First-principles data

Calculations on BaCaTi2O6 (Fm-3m) (on the lattice of BaSrTi2O6) with LAK yield a theoretical energy band gap of 2.27 eV.

Calculations on Pb2ZrSnO6 (R3m) (-0.75% uniaxial strain along [0001]) with HSE06@PBE yield a theoretical energy band gap of 4.44 eV.

With PBE, we obtain for Sr2MnCrO6 (P4/mmm) a theoretical energy band gap of 0.00 eV.

Calculations on Li9P2N (R-3m) (-1.5% biaxial strain in the (10-10) plane) with HSE06@PBE yield a theoretical energy band gap of 1.72 eV.

Calculations on Ge8SiC (Imm2) (+2.25% shear strain between [100] and [010]) with GFN1-xTB (tight binding) yield a theoretical energy band gap of 0.00 eV.

With r2SCAN, we obtain for tungsten monophosphide (F-43m) a theoretical energy band gap of 0.00 eV. Experimentally, WP (Pnma) has a band gap of 0 eV (a metal, no gap).

Calculations on HfTiSi2 (Pmc21) (-3% uniaxial strain along [010], other dimensions held) with PBEsol yield a theoretical energy band gap of 0.00 eV.

With r2SCAN, we obtain for potassium metaantimonate (Pnma) (+2.4% biaxial strain in the (100) plane) a theoretical energy band gap of 0.21 eV.

Calculations on Ga2AlAs3 (I-4m2) with HSE06@PBE yield a theoretical energy band gap of 1.32 eV.

With MS2, we obtain for HfTaSnS6 (P3m1) (at 2 GPa) a theoretical energy band gap of 0.00 eV.

Calculations on SmMn2Si2 (I4/mmm) (-3% biaxial strain in the (001) plane, other dimensions held) with r2SCAN yield a theoretical energy band gap of 0.00 eV.

With r2SCAN+rVV10, we obtain for ThV2H2 (P6/mmm) a theoretical energy band gap of 0.00 eV.

Calculations on Ta2O5 (I4/mmm) (at 1.5 GPa) with rVV10 yield a theoretical energy band gap of 1.75 eV. In the lab, Ta2O5 (phase not stated) shows a band gap of 4.0 eV (n-type).

Calculations on InAl5As6 (P3m1) with rev-vdW-DF2 yield a theoretical energy band gap of 0.87 eV.

Calculations on VPtS4 (P2/m) (at 2 GPa) with LDA yield a theoretical energy band gap of 0.00 eV.

Calculations on In2AsP (P3m1) (+2% biaxial strain in the (0001) plane) with PBEsol yield a theoretical energy band gap of 0.00 eV.

Calculations on TaRuCoAl (P4mm) (+1.5% biaxial strain in the (001) plane, other dimensions held) with PBEsol yield a theoretical energy band gap of 0.00 eV.

Calculations on InGaAl8As10 (Cm) (+2% biaxial strain in the (100) plane) with HSE06@PBE yield a theoretical energy band gap of 1.59 eV.

Calculations on Ge7Se6Te (C2/m) with r2SCAN (remark: doubtful: the gap is so narrow that the bands may be crossed or inverted) yield a theoretical energy band gap of 0.09 eV.

With WC, we obtain for CaSn2ZnSe4 (P4mm) (at 2 GPa) a theoretical energy band gap of 0.00 eV.

Calculations on Hg2TeS (Fmmm) with LDA yield a theoretical energy band gap of 0.00 eV.

Calculations on H2SnMoO6 (R-3) with HSE06 yield a theoretical energy band gap of 2.82 eV.

Calculations on a 2D form of HfSnSe10 with PBE yield a theoretical energy band gap of 0.00 eV.

Calculations on cadmium dichloride (Pnnm) with LDA (VWN) yield a theoretical energy band gap of 2.33 eV. In the lab, CdCl2 (phase not stated) shows a band gap of 6.7 eV (35 K, approximate, onset of interband transition above exciton peak, reflectance).